First-principles data

| Crystal | Space group | System | Method | Remark | Result | experiment |
|---|---|---|---|---|---|---|
| scandium cobalt platinum silicide (Sc2CoPt3Si4) | P-4m2, No. 115 | Ga on the Si site (Ga_{Si}) (site 3 of 3), 1 out of 16 | DFT-HSE06 | - | DOS within ~0.4 eV of E_F 0.328 states/eV per atom | - |
| MgAl2S4 | I-42m | - | SCAN | - | electron band mass 0.45 mₑ | - |
| ordered YMo0.5W0.5As3 | Pm, No. 6 | - | DFT (LDA) | doubtful: it includes the strain energy of another functional's geometry | excess enthalpy over a mechanical mixture of P21/m YWAs3 and P21/m YMoAs3 -0.075 meV/atom | - |
| CaPt4Ga6 intermetallic | P-6m2, No. 187 | Pd on the Pt site (Pd_{Pt}) (10-fold site), 1 out of 12 | DFT-PBEsol | - | substitution energy 0.28 eV | - |
| SiSn | I213 | (110) surface, 10.1 Å film, hydrogen-capped | DFT-PBEsol | - | EA 4.27 eV | - |
| perovskite potassium tantalum oxide | - | - | DFT-PBEsol | - | Voigt–Reuss–Hill shear modulus 128.4 GPa; Young's modulus (Voigt–Reuss–Hill average) 318.0 GPa; elastic constant C11 455.6 GPa; elastic constant C12 75.89 GPa; elastic constant C44 98.37 GPa; ν_H 0.238 | shear modulus 124 GPa, Young's modulus 316 GPa, C11 434.4 GPa (cubic perovskite, single crystal, Brillouin scattering), C12 102.7 GPa (cubic perovskite, single crystal, Brillouin scattering), C44 109 GPa (cubic, single crystal, 298 K), Poisson's ratio 0.27 |
| Al5P2As3 | C2 | (100) surface, 17.7 Å film | DFT-HSE06 | - | mean nearest-neighbor separation 2.360 Å; geometric slab thickness excluding atomic radii 17.20 Å; minimum interatomic distance 2.198 Å | - |
| barium bismuth oxide (Ba5Bi2O2) | C2/m, No. 12 | (010) surface plane, film 8.3 angstroms in thickness | DFT-HSE06 | - | computed smallest valence-to-conduction band gap at the same k-point 0.215 eV | - |
| ordered Ge0.3Si0.7 | I-4m2, No. 119 | neutral Si vacancy (V_{Si}) (site 1 of 4), supercell size: 50 atoms | DFT-HSE06 | - | computed largest eigenvalue gap in the neighborhood of the Fermi level 0.403 eV; computed gap between the highest occupied and lowest unoccupied levels 0.000 eV | Ge0.3Si0.7 (alloy, amorphous): optical gap 1.5 eV (film, hydrogenated (a-Si1-xGex:H)) |
| zirconium nickel phosphide (Zr2NiP2) | P63/mmc, No. 194 | (11-20) surface plane, film 3.7 angstroms in thickness | r2SCAN+rVV10 | - | specific surface energy 2.12 J m⁻² | - |
| ZrSn3Se6Te2 | P1, No. 1 | - | rev-vdW-DF2 | doubtful: the cells may differ in a second way, such as a distortion that only some of them made, so their differences needn't come from the stated change | density ρ 6.007 g/cm³; mean Zr–neighbor distance (6 nearest neighbors) 2.798 Å | - |
| Zr2NiGeSi | C2/m, No. 12 | - | DFT-r2SCAN | - | ΔE_f -0.92 eV atom⁻¹ | - |